First-principles data

Crystal, Symmetry, Case, Functional, Remark, Result, lab value
MgAgInTe3, #8, lattice fixed to that of MgAgGaTe3, M05-2X, -, computed lowest direct bandgap 3.905 eV, -
Li2InAlSSe3, P1, -, HSE06, -, computed lowest direct bandgap 3.382 eV; hole eff. mass (directional harmonic avg.) 0.665 m_e, -
ScGeNO2, #24, -, TM, -, computed lowest direct bandgap 2.235 eV, -
cubic perovskite potassium niobate, -, pressure: 12 GPa, LAK, -, computed lowest direct bandgap 2.737 eV, -
C2HgN2Se2, #12, lattice fixed to that of C2HgN2S2, HSE06+D3, -, computed lowest direct bandgap 3.165 eV; hole eff. mass (directional harmonic avg.) 0.906 m_e, -
Ba3Mg2Cu2As4, #164, -, HSE06, -, computed lowest direct bandgap 1.212 eV; 50th-percentile optical transition energy 4.006 eV, -
TlRbLi2TeSe, Pm, +1.5% biaxial strain in the (001) plane, r²SCAN, -, computed lowest direct bandgap 1.969 eV, -
cadmium metaborate (CdB2O4), #87, under uniaxial strain of -3.6% in the [001] direction, rev-vdW-DF2, -, computed lowest direct bandgap 3.345 eV, -
MgCdZnSnS4, #82, -, r²SCAN, -, computed lowest direct bandgap 2.090 eV, -
Al4SiC4, #186, under uniaxial strain of +2% in the [0001] direction, HSE06, -, computed lowest direct bandgap 2.698 eV; strain energy Es 5.239 meV/atom; uniaxial stress (tension positive) 7.397 GPa, "unstrained Al4SiC4 (hexagonal wurtzite-type Al4SiC4, P63mc): smallest direct gap 3.2 eV (phase modulated spectroscopic ellipsometry)"
C8H12, #15, -, HSE06+D3(BJ), -, computed lowest direct bandgap 7.200 eV, -
CsK2Ag3C6, #12, -, optB88-vdW, -, computed lowest direct bandgap 2.684 eV, -
MgZnSe2, P-6m2, +1% uniaxial strain along [0001], PBEsol+D3(BJ), doubtful: the gap is so narrow that the bands may be crossed or inverted, computed lowest direct bandgap 0.055 eV, -
POCl3, #31, pressure: 1.5 GPa, HSE06+D3, -, computed lowest direct bandgap 6.519 eV; 50th-percentile optical transition energy 11.98 eV, -
BaScCuSe3, Cmcm, -, HSE06, -, computed lowest direct bandgap 1.777 eV, -
zinc tungstate (ZnWO4), #13, under uniaxial strain of +2% in the [001] direction, r²SCAN, -, computed lowest direct bandgap 3.252 eV, -
Bi2Se2ICl, #156, -, PBEsol+D3, -, computed lowest direct bandgap 0.960 eV, -
K2CdSnI6, #146, -, HSE06, -, computed lowest direct bandgap 2.353 eV; hole eff. mass (directional harmonic avg.) 0.721 m_e, -
GaLuO3, #10, -, HSE06, -, computed lowest direct bandgap 3.388 eV, -
BaSb3, #14, -, PBEsol, -, computed lowest direct bandgap 0.436 eV, -
RhC6N6H3, P-31m, +2.4% biaxial strain in the (0001) plane, Hartree-Fock, -, computed lowest direct bandgap 15.67 eV, -
calcium orthostannate (Ca2SnO4), #55, "+3% (010) biaxial strain, out-of-plane dimension fixed", HSEsol, -, computed lowest direct bandgap 4.071 eV, unstrained Ca2SnO4 (Pbam): band gap 5.05 eV
CaSO, #44, -, HSE06, -, computed lowest direct bandgap 3.234 eV, -
SrPbTe2, #123, lattice fixed to that of CaPbTe2, optB88-vdW, -, computed lowest direct bandgap 1.170 eV, -